Computed values

Formula, Space group, System, Functional, Remark, Cell volume per atom [Å^3/atom], experiment
SnWO5 (tin tungsten oxide), #107, -, DFT (LDA), doubtful, 18, -
Ta3Si (tantalum silicide), #86, -, DFT-PBEsol, -, 17, -
Ta3NbO10, Amm2, at 4.5 GPa, PET-MAD-S 1.6 (machine-learned potential), -, 16, -
Au2TaNbS6 (gold tantalum niobium sulfide), #26, -, MACE-MPA-0 (machine-learned potential), doubtful: it relaxed to a cell whose proportions differ from the given one's by over 8%, 23, -
KLiSnN2 (potassium lithium tin nitride), #115, -, PBEsol+D3(BJ), -, 16, -
Ba2ZrSnO6 (barium zirconium tin oxide), #123, -, MACE-MPA-0 (machine-learned potential), -, 15, -
Rb2PtI6, Fm-3m, -1.5% biaxial strain in the (001) plane, PET-MAD-S 1.6+D3(BJ) (machine-learned potential), -, 38, unstrained Rb2PtI6 (Fm-3m): volume 39.20 Å³/atom (diffraction)
TaC, F-43m, -, vdW-DF-C09, -, 14, TaC (Fm-3m): volume 11.04 Å³/atom (diffraction)
ZrTiGe2, P-6m2, started as P3m1, vdW-DF-cx, -, 19, -
YReOs2Si2 (yttrium rhenium osmium silicide), #65, at a pressure of 3 GPa, PET-OMAD-S (machine-learned potential), -, 16, -
GaAl3N4 (gallium aluminum nitride), #215, -0.8% isotropic strain within the (001) plane, DFT-PBEsol, -, 11, -
BaLi2SnSe4 (barium lithium tin selenide), #121, -, DFT-PBE, -, 28, -
ZrNbB4 (zirconium niobium boride), #191, -, DFT-PBEsol, -, 10, -
zinc-blende cobalt mononitride, -, uniaxially strained by -2.4% along [111], DFT-PBE, -, 10, -
SiGe7, #156, -, DFT (LDA), -, 22, -
InGa3P3Sb, Pmm2, +2.4% uniaxial strain along [100], PET-OMat-S (machine-learned potential), -, 24, -